Formula & Symmetry & System & Method & Remark & Theoretical band gap [eV] & measured \\
\hline
Sr$_{2}$CaInC & P4/mmm & - & HSE12s & - & 0.00 & - \\
CuC$_{2}$N$_{2}$O$_{2}$ & P$\bar{1}$ & - & HISS & not the ground state & 3.83 & - \\
CaC$_{2}$-II & - & - & r2SCAN & - & 2.32 & - \\
SnAs3 & Pmm2 & - & HSE06 & - & 0.00 & - \\
MgBi$_{2}$HfO$_{6}$ & R3 & under +3% shear between [11$\bar{2}$0] and [0001] & r2SCAN & - & 3.52 & - \\
CsScS$_{2}$ & P6$_{3}$/mmc & at 1.5 gigapascals & LDA & - & 1.30 & - \\
AlB2-type TiB2 & P6/mmm & - & rVV10 & - & 0.00 & band gap = 0 eV (a metal, no gap) \\
RbTe & Pbam & - & PBEsol+D4+SOC & - & 0.82 & - \\
CuS & P6$_{3}$mc & +1.2% (0001) biaxial strain & OFR2 & - & 0.00 & - \\
KLuO$_{2}$ & R3m & - & RS-DDH & - & 6.26 & - \\
Li2GeMoN4 & I-4 & +2% biaxial strain in the (001) plane & optB88-vdW & - & 1.65 & - \\
ordered WNbSi$_{1.5}$Ge$_{0.5}$ & Pm & - & HSE06 & - & 0.00 & - \\
CuGeSbTe & R3m & under +3.6% shear between [0001] and [11$\bar{2}$0] & HISS & - & 0.00 & - \\
Ca$_{5}$As$_{5}$P$_{3}$ & Cm & - & DSH & - & 1.73 & - \\
YAg$_{3}$P & P4mm & constrained to the YPt$_{3}$P lattice & WC & - & 0.00 & - \\
In$_{2}$Ga$_{5}$As$_{7}$ & I$\bar{4}$m2 & - & TM & - & 0.38 & - \\
Ga$_{3}$GeCN$_{3}$ & Pm & at 3 gigapascals & HSE12 & - & 3.76 & - \\
ordered Ga$_{0.25}$Al$_{0.75}$P$_{0.25}$As$_{0.75}$ & R3m & - & vdW-DF-cx & - & 1.35 & - \\
CdGaAsO & R3m & - & HSE06 & - & 0.00 & - \\
SrClI & P4/nmm & constrained to the SrBrI lattice & HSE06 & - & 4.75 & - \\
Mg$_{2}$ZnO$_{3}$ & Immm & +1.6% uniaxial deformation along [001] & HSE06 & - & 4.62 & - \\
Mg2Zn2STe2Se & Pm & - & HSE06 & - & 1.82 & - \\
ordered In$_{0.5}$Ga$_{0.25}$Al$_{0.25}$As & P$\bar{4}$m2 & constrained to the In$_{2}$GaAlSb$_{4}$ lattice & LDA & - & 0.00 & - \\
ordered In$_{0.4}$Al$_{0.6}$As$_{0.2}$P$_{0.8}$ & R3m & - & HISS & - & 2.24 & - \\
Co$_{7}$Al$_{2}$ & P$\bar{3}$m1 & - & HSE03 & - & 0.00 & - \\
ordered Ba$_{0.5}$Ca$_{0.5}$NbO$_{3}$ & Fm$\bar{3}$m & at 7.5 gigapascals & SOGGA & - & 0.00 & - \\
KNa$_{2}$VO$_{4}$ & I$\bar{4}$2m & at 2.5 gigapascals & DD-r2SCANH & - & 7.67 & - \\
PtIn2 & Fm-3m & +0.75% uniaxial strain along [110] & HSE06 & - & 0.00 & - \\
MgHg3S2Te2 & Amm2 & - & HSE06 & - & 0.52 & - \\
Sr$_{4}$GeSeI$_{2}$ & P2/m & - & HSE06 & - & 0.68 & - \\
stannite Cu$_{2}$CdGeSe$_{4}$ & - & - & TASK & - & 0.53 & band gap = 1.29 eV (300 K) \\
rhombohedral Zn$_{2}$KBO$_{3}$Cl$_{2}$ & R32 & - & r2SCAN+D4 & - & 4.28 & optical gap = 6.39 eV (UV absorption) \\